First-principles data

Compound; Symmetry; System; Theory; Remark; Result; observed
ordered Cs0.5Rb0.5Cl; R-3m; -; PBE+D3; -; formation energy -2.15 eV per atom; -
33R-SiC; -; uniaxial strain ε = +1.5% along [11-20]; DFT-r2SCAN; -; volume 10.4 Å³ per atom; unstrained SiC (P3m1): volume 10.35 Å³/atom (diffraction)
BeCo3O4; I-42m; -; AM05; not the ground state; "density of states within about 0.2 eV of the Fermi level 0.983 states/eV per atom; spin polarisation near the Fermi level -56.93 %; largest spin moment on one atom 2.322 μB"; -
SrCaC2O6; Pmc21; +0.75% biaxial strain in the (001) plane; DFT-r2SCAN; -; "longest distance from Sr to its first shell of neighbours 2.809 Å; strain normal to the (001) plane -0.854 %"; -
chalcopyrite CuGaSe2; -; -; DFT-PBEsol; -; "density 5.568 g/cm³; mean distance to the nearest neighbour 2.402 Å; lattice constant a 5.590 Å; lattice constant c 11.12 Å; mean distance from the Se site to its 4 nearest neighbours 2.416 Å"; density 5.56 g/cm³ (chalcopyrite), a = 5.618 Å
KTiPCl; R3m; ε = -4.5% along [0001], all other strain components zero; DFT-PBEsol; -; "density of states within about 0.2 eV of the Fermi level 0.485 states/eV per atom; mean Fermi velocity 1.054 10⁵ m/s; spin polarisation near the Fermi level 79.74 %; largest spin moment on one atom 0.664 μB; energy relative to the unstrained cell 12.95 meV/atom; uniaxial stress, positive in tension -4.061 GPa"; -
LiAuF6; R-3; -; HSE06@PBE; -; calculated band gap 4.39 eV; -
Co2Ti2SiGe; P-6m2; -; DFT-PBE; -; net magnetic moment 0.44 μB per atom; -
cotunnite (PbCl2); Pnma; -0.8% uniaxial strain along [100]; DFT-PBE; -; calculated band gap 3.86 eV; unstrained PbCl2 (orthorhombic, Pnma): band gap 4.86 eV (5 K, from n=1 and n=2 excitons, assumed hydrogenic, exciton series)
ZrWTe4; Pc; -; DFT-r2SCAN; -; mean distance from the Te site to its first shell of neighbours 3.054 Å; -
Ba5Fe2SbO10; I4/mmm; -; PBE+U; -; formation energy -2.43 eV per atom; -
HfZrN2; C2/m; -; DFT-PBE; -; "shortest distance from N to its first shell of neighbours 2.246 Å; longest distance from N to its first shell of neighbours 2.327 Å"; -
ZrTiCrN3; P3m1; -; MACE-MPA-0 (machine-learned potential); not the ground state; bulk modulus 242 GPa; -
BaF2; Fm-3m; fixed SrF2 cell; DFT-PBEsol; -; "lowest optical phonon at the zone centre (negative if imaginary) 299.0 cm⁻¹; mean electronic relative permittivity 2.617; long-wavelength refractive index (mean over directions) 1.618; birefringence (extraordinary less ordinary index) 0.000"; "unstrained BaF2 (cubic, Fm-3m): refractive index 1.475 (at 589 nm); unstrained BaF2 (fluorite, Fm-3m): electronic permittivity 2.15 (298 K)"
Co4C2AsCl; P-6m2; -; DFT-PBEsol; -; formation energy 0.08 eV per atom; -
Ag2Cu2SeTe; P4mm; -; PET-OMAD-S (machine-learned potential); without LO-TO splitting; highest zone-center phonon frequency 161 cm⁻¹; -
TiVC2; R-3m; -; DFT-r2SCAN; -; "lattice constant a 2.992 Å; lattice constant c 14.70 Å; density 5.370 g/cm³; mean distance to the nearest neighbour 2.105 Å; shortest distance from Ti to its first shell of neighbours 2.145 Å; longest distance from Ti to its first shell of neighbours 2.145 Å"; -
HfTiO4; P-4m2; -; GW (G0W0@PBE); -; calculated smallest direct gap 3.890 eV; -
MgGa2N2; R-3m; -; PBE+D3; -; volume 11.9 Å³ per atom; -
Ag5Ti2F13; C2/m; +1.5% biaxial strain parallel to (001), zero out-of-plane strain; DFT-HSE06; -; calculated smallest direct gap 3.700 eV; -
Pb3Ti2SnO9; P4mm; +2% biaxial strain in the (100) plane; DFT-HSE06; -; calculated smallest direct gap 3.565 eV; -
NiCuSn; P3m1; -; SevenNet-0 (machine-learned potential); -; "elastic constant C11 101.9 GPa; elastic constant C12 105.4 GPa; elastic constant C13 112.8 GPa; elastic constant C33 197.8 GPa; elastic constant C44 54.21 GPa"; -
BAlAsSb; R3m; -; DFT-PBE; -; formation energy 0.05 eV per atom; -
HfSiO4; C2; -; DFT-PBE; -; calculated smallest direct gap 4.754 eV; -